First-principles data

formula  symmetry  method  remark  result  experiment
TcZr₃Ba₂₄O₃₁F  P4mm  DFT (r2SCAN)  -  largest atomic moment 1.59 μB; magnetisation 0.02 T  -
V₅O₁₂  Pmmn  DFT (r2SCAN)  the magnetic order is undecided  largest atomic moment 0.31 μB; magnetisation 0.06 T; size of the spin polarisation at Fermi level 100 %; lead of parallel spins over the best other order 0.0 meV per magnetic atom  -
SnRh₄Co₄Mn₄Sb₃  Cmmm  DFT (r2SCAN)  -  largest atomic moment 3.84 μB; magnetisation 1.15 T; size of the spin polarisation at Fermi level 97 %; lead of parallel spins over the best other order 110 meV per magnetic atom  -
FeAl  R-3m  DFT (r2SCAN)  the magnetic order is undecided  largest atomic moment 2.65 μB; magnetisation 1.02 T; size of the spin polarisation at Fermi level 72 %; lead of parallel spins over the best other order 3 meV per magnetic atom  FeAl (Pm-3m): ordered moment 0 μB (for Fe)
BeHg₁₅Ag₈GdB₇Se₃₂  P4̄  r2SCAN+rVV10  the magnetic order is undecided  largest atomic moment 7.00 μB; magnetisation 0.05 T; lead of parallel spins over the best other order 0.0 meV per magnetic atom  -
MoGd₁₅O₂₄  R3̄  hybrid DFT (HSE06)  -  largest atomic moment 6.87 μB; magnetisation 0.00 T; lead of parallel spins over the best other order -5 meV per magnetic atom  -
BaBiMn3AlO7  P31c  hybrid DFT (HSE06)  the magnetic order is undecided  largest atomic moment 4.00 μB; magnetisation 0.00 T; lead of parallel spins over the best other order -80 meV per magnetic atom  -
Pa₆CsTe₂  I4/mmm  r2SCAN+rVV10  the magnetic order is undecided  largest atomic moment 0.33 μB; magnetisation 0.00 T; size of the spin polarisation at Fermi level 0.00 %; lead of parallel spins over the best other order 0.0 meV per magnetic atom  -
NbCrCoNiO₆  R3̄  r2SCAN+rVV10  -  largest atomic moment 2.46 μB; magnetisation 0.00 T; lead of parallel spins over the best other order -58 meV per magnetic atom  -
NiCoTe4  P2/m  DFT (r2SCAN)  -  largest atomic moment 1.34 μB; magnetisation 0.15 T; size of the spin polarisation at Fermi level 19 %; lead of parallel spins over the best other order 15 meV per magnetic atom  -
perovskite calcium manganite  Pnma  DFT (r2SCAN)  -  largest atomic moment 2.41 μB; magnetisation 0.00 T; lead of parallel spins over the best other order -42 meV per magnetic atom  ordered moment 2.75 μB (orthorhombic perovskite, for Mn)
Ba₄Fe₃CrS₈O₃₂  P1  r2SCAN+U  -  largest atomic moment 3.47 μB; magnetisation 0.00 T; lead of parallel spins over the best other order -1 meV per magnetic atom  -
Zn₉Ir₂Ru  R3̄m  DFT (r2SCAN)  the magnetic order is undecided  largest atomic moment 0.17 μB; magnetisation 0.01 T; size of the spin polarisation at Fermi level 1 %; lead of parallel spins over the best other order 1 meV per magnetic atom  -
Co₂Mg₇O₉  Cmmm  hybrid DFT (HSE06)  -  largest atomic moment 2.59 μB; magnetisation 0.00 T; lead of parallel spins over the best other order -81 meV per magnetic atom  -
Nb₂Y₃Si₃  P6₃/mcm  DFT (r2SCAN)  the magnetic order is undecided  largest atomic moment 0.03 μB; magnetisation 0.02 T; size of the spin polarisation at Fermi level 15 %  -
Dy3ThV4O12  P21/m  DFT (r2SCAN)  4f moments left out; the magnetic order is undecided  largest atomic moment 1.73 μB; magnetisation 0.21 T; size of the spin polarisation at Fermi level 34 %; lead of parallel spins over the best other order -10 meV per magnetic atom  -